Calculated properties

Compound & Space group & Case & experimental value & Functional & Remark & net magnetization [Bohr magnetons per atom] \\
\hline
iron digermanide (FeGe$_2$) & I4/mcm, tetragonal & - & - & HSE & - & 0.66 \\
Co$_6$Fe$_3$Al$_2$In & Immm, orthorhombic & -0.75% [100] uniaxial strain & - & GGA-PBEsol & - & 1.25 \\
CoCuAg & I4mm & at 8 GPa & - & DFT-LDA & - & 0.52 \\
Mn$_3$S$_2$Te & P6$_3$mc, hexagonal & - & - & GAM & - & 2.50 \\
Fe$_9$Co$_2$Pd & P4/mmm, tetragonal & - & - & HSEsol & - & 2.49 \\
americium dibromide (AmBr$_2$) & P2$_1$/c, monoclinic & - & - & HISS & - & 2.33 \\
CaMnSb2 & P4/nmm & +3% biaxial strain in the (001) plane, other dimensions held & - & TASK & - & 0.00 \\
KCuMnCl$_6$ & P312, trigonal & - & - & DFT-LDA & - & 0.33 \\
ZnMn$_2$TiO$_6$ & R3, rhombohedral & (0001) biaxial strain, ε = -0.75% & - & r²SCAN & - & 0.20 \\
quaternary Heusler CrFeCoGe & - & (001) biaxial strain, ε = +1.6% & unstrained CrFeCoGe (F-43m): saturation moment per atom 0.7625 μB (polycrystal, 1.8 K, VSM) & SCAN+rVV10 & doubtful: the cells may be in different spin or electronic states, so their differences needn't come from the stated change & 0.75 \\
SrPb3V2O8 & Amm2 & - & - & GGA-PBEsol & - & 0.12 \\
Pt$_2$Co$_3$Ni$_2$Al$_7$ & P2/m, monoclinic & +4.5% [010]/[100] shear strain & - & PBEsol+SOC & - & 0.11 \\
MnZn$_3$Te$_4$ & R3m, rhombohedral & magnetic configuration: parallel & - & TPSSh & - & 0.62 \\
RuCo$_4$Ni & Amm2, orthorhombic & - & - & r²SCAN & - & 1.36 \\
antiperovskite tetracobalt nitride & - & (001) biaxial strain, ε = +2.25% & - & PBEsol+SOC & - & 1.25 \\
ZrV$_2$SeS$_5$ & Cm, monoclinic & - & - & HSE & - & 0.22 \\
UPdSb$_2$ & P4/nmm, tetragonal & (001) biaxial strain, ε = +2% & - & r²SCAN & - & 0.00 \\
Fe$_6$PtPdNi$_2$ & P4mm, tetragonal & (001) biaxial strain, ε = -3% & - & r²SCAN & - & 1.94 \\
V$_2$Cr$_2$Al$_5$ & Immm, orthorhombic & (001) biaxial strain, ε$_∥$ = +2%, ε$_⊥$ = 0 & - & DFT-LDA & doubtful & 0.23 \\
WOs$_2$Ni & P4/mmm, tetragonal & same cell size and shape as WFe$_2$Ni & - & PBEsol+SOC & - & 0.00 \\
La$_2$MnO$_4$ & I4/mmm, tetragonal & - & - & r²SCAN & - & 0.66 \\
CoNi$_4$Al$_5$ & P3m1, trigonal & (0001) biaxial strain, ε$_∥$ = -3.6%, ε$_⊥$ = 0 & - & HSE & - & 0.23 \\
ReZrSe$_4$ & Cmmm, orthorhombic & - & - & GGA-PBEsol & - & 0.15 \\
Mn4CoNi7Al4 & P-43m & - & - & GGA-PBEsol & - & 1.03 \\
Heusler GdAg$_2$In & - & +2.25% [110]/[001] shear strain & - & GGA-PBEsol & - & 1.78 \\
Fe$_{13}$Ge$_3$ & Pm-3m, cubic & +1.5% [111] uniaxial strain & - & HSE & - & 2.35 \\
PtCo$_5$Ni$_4$ & P3m1, trigonal & - & - & GGA-PBEsol & - & 1.09 \\
Pd$_2$NiGa & P4/mmm, tetragonal & - & - & SCAN & - & 0.19 \\
C$_{10}$H$_{24}$N$_2$NiO$_6$ & C2, monoclinic & at 1 gigapascals & - & r2SCAN+rVV10 & - & 0.05 \\
RhAg$_6$ & I4/mmm, tetragonal & - & - & GGA-PBEsol & - & 0.05 \\
Nb$_3$VTe$_8$ & P-6m2, hexagonal & - & - & GGA-PBEsol & - & 0.08 \\
praseodymium oxytelluride (Pr$_2$O$_2$Te) & P-3m1, trigonal & - & - & r²SCAN & doubtful: the cell isn't fully relaxed & 0.80 \\